Simulation summary

According to DD-RSH-CAM+SOC, TlRbGe₂Cl₆ (R3, rhombohedral) has a calculated direct band gap of 3.462 eV.

According to TASK, Li6YLuAs4 (C2/m) has a calculated direct band gap of 1.057 eV.

According to HSE, rock-salt PbTe (Fm3̄m, cubic) (uniaxial strain ∥ [110]: +2.25%) has a calculated direct band gap of 1.192 eV. In the lab, unstrained PbTe (rocksalt, Fm-3m) shows a smallest direct gap of 0.32 eV (300 K, direct).

According to mTASK, In₂Si₂S₃O₃ (P1, triclinic) (uniaxial strain ∥ [001]: +2%) has a calculated direct band gap of 3.010 eV.

According to r²SCAN, CaLiRbTe₂ (I4̄m2, tetragonal) has a calculated direct band gap of 3.057 eV.

At the HSE level, TiSi₂C₃ (Imm2, orthorhombic) shows a calculated direct band gap of 1.879 eV.

According to GW (G₀W₀@HSE06), ilmenite-type ZnTiO3 (R-3) has a calculated direct band gap of 5.397 eV. As measured, ZnTiO3 (R-3) has a band gap of 3.06 eV.

At the r²SCAN level, TiSi₃C₄ (P3m1, trigonal) (uniaxial strain ∥ [11̄00]: +2.4%) shows a calculated direct band gap of 1.648 eV.

At the HSE level, Cd5STe4 (R3m) (-0.8% uniaxial strain along [1-100]) shows a calculated direct band gap of 1.112 eV, a strain-induced change in total energy of 0.282 meV/atom and a longitudinal stress in uniaxial tension (+) or compression (−) of -0.338 GPa.

At the DFT-LDA level, SnHfZn₂Mg₂O₈ (C2/m, monoclinic) shows a calculated direct band gap of 2.530 eV.

According to HSE, SnPb₅S₅Se (P3m1, trigonal) ((0001) in-plane biaxial strain of +2.4%) has a calculated direct band gap of 0.725 eV.

At the HISS level, SbNS₂Cl₆ (Immm, orthorhombic) shows a calculated direct band gap of 3.529 eV.

At the GGA-PBEsol level, MgAs₂ (I4₁22, tetragonal) (1 GPa) shows a calculated direct band gap of 0.727 eV.

According to MN15, RbAgTe (P63/mmc) has a calculated direct band gap of 2.254 eV.

According to HSE, MgTe (Pmmn, orthorhombic) has a calculated direct band gap of 3.167 eV. Experimentally, MgTe (F-43m) has a band gap of 3.5 eV (quoted in the Experimental column of Table 1).

At the HSE level, HfO₂ (P4₂/nmc, tetragonal) shows a calculated direct band gap of 6.409 eV. As measured, HfO2 (monoclinic, P21/c) has a smallest direct gap of 5.61 eV (powder, 300 K, diffuse reflectance).